[r²SCAN] Ba₅PN₅ (#12): magnetization = 0.00 T, Fermi-level spin polarization = 74 %
[r²SCAN] V₂Co₃Al intermetallic (#65): magnetization = 0.66 T, Fermi-level spin polarization = 97 %
[r²SCAN] AgRuSbO₆ (#15): magnetization = 0.21 T, Fermi-level spin polarization = 53 %
[r²SCAN] TaFe₄Zn intermetallic (#216): magnetization = 1.10 T, Fermi-level spin polarization = 36 %
[r²SCAN] HfV₂Mn₃ intermetallic (#123): magnetization = 0.42 T, Fermi-level spin polarization = 18 %
[r²SCAN] Sc₈CoSn₂ intermetallic (#71): magnetization = 0.19 T, Fermi-level spin polarization = 3 %
[r²SCAN] europium magnesium molybdenum oxide (Eu₂MgMoO₆) (#12): magnetization = 1.35 T, Fermi-level spin polarization = 100 %
[r²SCAN] chromium protactinium oxide (CrPa₄O₁₀) (#2): magnetization = 0.12 T, Fermi-level spin polarization = -98 %
[r2SCAN+rVV10] rubidium sodium plutonium chloride (Rb₂NaPuCl₆) (#14): magnetization = 0.20 T
[r²SCAN] lithium calcium cobalt nitride (Li₃CaCoN₃) (#148): magnetization = 0.54 T, Fermi-level spin polarization = 100 %
[r²SCAN] YMoFe intermetallic (#166): magnetization = 0.24 T, Fermi-level spin polarization = 0.0 %
[r²SCAN] VNiRuAl intermetallic (#216): magnetization = 0.46 T, Fermi-level spin polarization = 96 %
[r2SCAN+U] strontium chromium fluoride (Sr₅Cr₃F₁₉) (#1): magnetization = 0.28 T
[r2SCAN+rVV10] rubidium scandium chromium selenide (Rb₃ScCr₂Se₆) (#12): magnetization = 0.23 T
[r²SCAN] lithium copper uranium sulfide (Li₂CuUS₄) (#10): magnetization = 0.079 T, Fermi-level spin polarization = 96 %
[r²SCAN] IrPdPt2 (P4/mmm): magnetization = 0.16 T, Fermi-level spin polarization = 6 %
[r²SCAN] tantalum cobalt boride (TaCoB) (#62): magnetization = 0.15 T, Fermi-level spin polarization = -6 %
[r²SCAN] HfTa₂Fe₉ intermetallic (#166): magnetization = 1.34 T, Fermi-level spin polarization = -9 %
[r²SCAN] ScNbCoRu (P4mm): magnetization = 0.22 T, Fermi-level spin polarization = 70 %
[r2SCAN+rVV10] CePtSb (F-43m): magnetization = 0.15 T
[r²SCAN] MnFe₂Ni₉ intermetallic (#123): magnetization = 1.45 T, Fermi-level spin polarization = -38 %
[r²SCAN] Zr₂NiAl₃ intermetallic (#194): magnetization = 0.20 T, Fermi-level spin polarization = -44 %
[r²SCAN] V₂RhPt₅ intermetallic (#55): magnetization = 0.19 T, Fermi-level spin polarization = 54 %
[r²SCAN] Mn5Fe5Ga2 (C2/m): magnetization = 1.66 T, Fermi-level spin polarization = -42 %
[r²SCAN] FeNi₂ intermetallic (#8): magnetization = 1.52 T, Fermi-level spin polarization = -66 % [observed: FeNi2 (alloy, Fm-3m): saturation moment per atom = 1.444 μB (2 K, SQUID)]
[r²SCAN] Y₃NbCo₈ intermetallic (#160): magnetization = 0.50 T, Fermi-level spin polarization = -34 %
[r²SCAN] sodium cerium manganese sulfide (Na₄Ce₃MnS₈) (#166): magnetization = 0.22 T, Fermi-level spin polarization = 100 %
[r²SCAN] La8Pd4O21 (P63cm): magnetization = 0.051 T, Fermi-level spin polarization = -90 %
[r²SCAN] CaInIrO6 (P-31c): magnetization = 0.19 T, Fermi-level spin polarization = 96 %
[r²SCAN] manganese gallium selenide (Mn₂GaSe₄) (#227): magnetization = 0.67 T, Fermi-level spin polarization = 91 %
[r2SCAN+rVV10] Rb2CePuSe4 (P2/m): magnetization = 0.27 T
[r2SCAN+U] calcium magnesium nickel oxide (CaMg₃₀NiO₃₂) (#123): magnetization = 0.039 T